PBE run on chalcopyrite AlCuTe2 finished: computed VBM–CBM gap = 1.0 eV [observed: band gap = 2.06 eV]
PBE0 run on trigonal ordered PbSe0.5Te0.5 in P3m1 finished: computed VBM–CBM gap = 1.8 eV [observed: PbSe0.5Te0.5 (alloy, Fm-3m): band gap = 0.3 eV (300 K, optical gap)]
LDA+U run on HfGeSiO6 in P2 finished: computed VBM–CBM gap = 4.3 eV
HSE06 run on trigonal InCu2ScO4 in P-3m1, biaxially strained by +2% in the (0001) plane, cell otherwise fixed finished: computed VBM–CBM gap = 2.0 eV
PBEsol run on delta′-NbN in P63/mmc, +2.4% uniaxial strain along [0001], other dimensions held finished: computed VBM–CBM gap = 0.0 eV [observed: unstrained NbN (Fm-3m): band gap = 0 eV (a metal, no gap)]
PBEsol run on orthorhombic FeCo in Cmm2 finished: computed VBM–CBM gap = 0.0 eV [observed: FeCo (phase not stated): band gap = 0 eV (metallic, no gap)]
PBEsol run on Ge5HfN8 in Pm finished: computed VBM–CBM gap = 1.5 eV
LDA run on trigonal Zn3CuO4 in P3m1, lattice parameters set to CdZn3O4 values finished: computed VBM–CBM gap = 0.0 eV
HSE06@PBE run on trigonal CsSbP2O8 in P-3, uniaxial [0001] strain of +1.6%, laterally clamped finished: computed VBM–CBM gap = 5.1 eV
PBE run on orthorhombic Ti2PbBaO6 in Pmm2 finished: computed VBM–CBM gap = 2.0 eV
LAK run on monoclinic H2PbRu2As2O10 in C2/m (remark: not the ground state) finished: computed VBM–CBM gap = 0.8 eV
PBEsol run on trigonal ScIn5N6 in P31m finished: computed VBM–CBM gap = 0.8 eV
PBEsol run on orthorhombic SnMg14Sb in Amm2, (001) biaxial strain, ε = -1.6% finished: computed VBM–CBM gap = 0.0 eV
mBJ run on trigonal ordered Mg0.125Zn0.875O in P3m1 finished: computed VBM–CBM gap = 2.7 eV
PBEsol run on monoclinic SnHfO4 in P2/c, lattice parameters set to HfTiO4 values finished: computed VBM–CBM gap = 3.6 eV
GW (G₀W₀@PBE) run on ScAlN2 in P4/mmm finished: computed VBM–CBM gap = 1.6 eV
AM05 run on cubic perovskite SnPbO3 finished: computed VBM–CBM gap = 0.7 eV [observed: SnPbO3 (Fd-3m): band gap = 2.8 eV (powder, UV-vis diffuse reflectance)]
PBE run on CdCaCl4, atomically thin sheet finished: computed VBM–CBM gap = 4.1 eV
r2SCAN run on trigonal ordered In0.25Ga0.75As in P3m1 finished: computed VBM–CBM gap = 0.4 eV [observed: In0.25Ga0.75As (alloy, F-43m): band gap = 1.18 eV (film, strained on GaAs, optical measurement)]
GW (G₀W₀@LDA) run on cubic TiNF in F-43m finished: computed VBM–CBM gap = 2.7 eV
HSE06@PBE run on hexagonal ordered Na0.5Li0.5Se in P63/mmc finished: computed VBM–CBM gap = 1.2 eV
HSE06@PBE run on c-In2O3, (001) biaxial strain, ε = -3% finished: computed VBM–CBM gap = 2.6 eV [observed: unstrained In2O3 (Ia-3): band gap = 2.62 eV (single crystal, indirect forbidden, optical absorption)]
revTPSS run on orthorhombic CuSrBaO3 in Imm2 finished: computed VBM–CBM gap = 0.0 eV
GLLB-SC run on tetragonal ordered In0.5Ga0.5N in P-4m2, uniaxial [100] strain of +2%, laterally clamped finished: computed VBM–CBM gap = 0.7 eV [observed: In0.5Ga0.5N (alloy, wurtzite, P63mc): band gap = 1.75 eV (film, 295 K, optical absorption)]
PBE run on hexagonal CoMoSi in P-62m, lattice parameters set to MoCoGe values finished: computed VBM–CBM gap = 0.0 eV
LDA run on orthorhombic ordered Hf0.75Zr0.25N in Cmmm, at 6 GPa finished: computed VBM–CBM gap = 0.0 eV
HSE06 run on tetragonal ordered CdTe0.5S0.5 in P-4m2 finished: computed VBM–CBM gap = 1.3 eV
r2SCAN+D3(BJ)-ATM run on AlN, atomically thin sheet finished: computed VBM–CBM gap = 3.5 eV
HSE06@PBE run on GeSi3O8 in P2/m, +1% biaxial strain in the (001) plane finished: computed VBM–CBM gap = 5.3 eV
PBE run on trigonal PbGe2SnTe5 in P3m1, biaxially strained by +3% in the (0001) plane, cell otherwise fixed finished: computed VBM–CBM gap = 0.0 eV
r2SCAN+rVV10 run on MoSTe in P-3m1 (remark: doubtful: the gap is so narrow that the bands may be crossed or inverted) finished: computed VBM–CBM gap = 0.1 eV
PBEsol run on orthorhombic SnInHgO4 in Pmc21 finished: computed VBM–CBM gap = 0.0 eV